Compound  Space group  System  experiment  Theory  Remark  Result
LiYMn3O8  P3m1  -  -  PBE+U  -  volume 11 Å³/atom
thiogallate-type CdAl$_{2}$S$_{4}$  -  +1% (110) biaxial strain  unstrained CdAl2S4 (I-4): band gap = 3.82 eV (single crystal, 295 K, transmittance and reflectance)  HSE06@PBE  -  theoretical smallest direct gap 3.945 eV
BaGd2Te4  Pnma  -  -  PBE+U  -  largest spin moment on one atom 6.890 μB
RuPtNi$_{2}$Ge$_{4}$  Pm, no. 6  -1.2% (001) biaxial strain  -  DFT (r2SCAN)  -  density of states within about 0.2 eV of the Fermi level 0.277 states/eV per atom
Sn$_{2}$GeSiO$_{8}$  Pm, no. 6  -  -  DFT (PBEsol)  -  volume 10 Å³/atom
CdMgSe2  P3m1  -  -  HSE06@PBE  -  theoretical smallest direct gap 2.235 eV
Fe$_{2}$Co$_{5}$Ni  P4/mmm, no. 123  -2% uniaxial deformation along [001]  -  DFT (PBEsol)  -  density of states within about 0.2 eV of the Fermi level 1.125 states/eV per atom; spin polarisation near the Fermi level -58.09 %; largest spin moment on one atom 2.333 μB; energy relative to the unstrained cell 2.571 meV/atom; uniaxial stress, positive in tension -3.448 GPa
In$_{3}$GaSe$_{3}$S  -  atomically thin sheet, biaxially strained in plane by -0.75%  -  DFT (LDA)  -  mean electron mass 0.19 m_e
GdCo$_{12}$Cu  Fm-3c, no. 226  -  -  PBE+U  -  theoretical gap between filled and empty bands at the mesh's k-points, which can be wider than the band gap (0 if under 0.1 eV) 0.00 eV
AgSbO$_{2}$  P4mm, no. 99  -  -  SevenNet-l3i5+D3(BJ) (machine-learned potential)  -  elastic constant C11 59.36 GPa; elastic constant C12 96.30 GPa; elastic constant C13 42.82 GPa; elastic constant C33 91.13 GPa; elastic constant C44 6.76 GPa
B$_{6}$AsSb$_{5}$  P3m1, no. 156  -  -  PET-OMat-S (machine-learned potential)  -  shear modulus (Hill average) 84.38 GPa; Young's modulus (Hill average) 198.2 GPa; elastic constant C11 220.2 GPa; elastic constant C12 47.47 GPa; elastic constant C13 34.72 GPa; elastic constant C33 239.3 GPa
Sc$_{2}$GeSnO$_{6}$  R3, no. 146  -  -  DFT (PBE)  -  density 4.889 g/cm³; mean distance to the nearest neighbour 2.091 Å; lattice constant a 5.474 Å; lattice constant c 14.81 Å; mean distance from the Ge site to its 3 nearest neighbours 2.203 Å
HfNb3C2N2  P-6m2  on the lattice of TiNb3C2N2  -  DFT (PBE)  -  density of states within about 0.2 eV of the Fermi level 0.331 states/eV per atom; shear modulus (Hill average) 168.8 GPa; Young's modulus (Hill average) 436.1 GPa; elastic constant C11 619.4 GPa; elastic constant C12 222.2 GPa; elastic constant C13 196.0 GPa
Sc$_{5}$AlN$_{6}$  C2/m, no. 12  -  -  DFT (r2SCAN)  doubtful: it includes the strain energy of another functional's geometry  energy of formation -2.0 eV/atom
Nb$_{3}$W$_{3}$Zn$_{4}$  Amm2, no. 38  -  -  PET-OMAD-S (machine-learned potential)  -  volume 15 Å³/atom
Pb2SnTiO6  Pmm2  -1.6% biaxial strain in the (001) plane  -  DFT (PBE)  -  longest distance from Ti to its first shell of neighbours 1.742 Å; strain normal to the (001) plane 2.874 %
smithsonite (ZnCO3)  R-3c  +2.25% biaxial strain in the (0001) plane  -  DFT (PBEsol)  -  hole mass (harmonic mean over directions) 1.671 m_e; energy relative to the unstrained cell 7.883 meV/atom; mean in-plane stress, positive in tension 6.167 GPa
Ge$_{2}$N$_{2}$O  Cmc2$_{1}$, no. 36  -  -  DFT (PBE)  -  mean electron mass 0.32 m_e
ZnSiSb2  P4/mmm  -  -  PBE+SOC  -  density of states within about 0.2 eV of the Fermi level 0.454 states/eV per atom
hexagonal BaBr$_{2}$  -  -  BaBr2 (Pnma): volume = 33.90 Å³/atom (diffraction)  r2SCAN+D3(BJ)  -  volume 34 Å³/atom
ZrAlC2  P4/mmm  -  -  DFT (PBE)  without LO-TO splitting  top optical phonon 644 cm-1
GaS  -  atomically thin sheet, ΔL/L$_{0}$ = +1.6% along the in-plane direction orthogonal to a shortest lattice vector, other dimensions clamped  -  revPBE+D3(BJ)  -  electron affinity 3.7 eV
L10 NiCu  -  +0.5% uniaxial deformation along [110]  -  optB88-vdW  -  theoretical band gap 0.0 eV
zinc-blende CdS  F-43m  -1% uniaxial strain along [001]  unstrained CdS (sphalerite, F-43m): band gap = 2.4 eV  PBE+D3  -  theoretical band gap 1.0 eV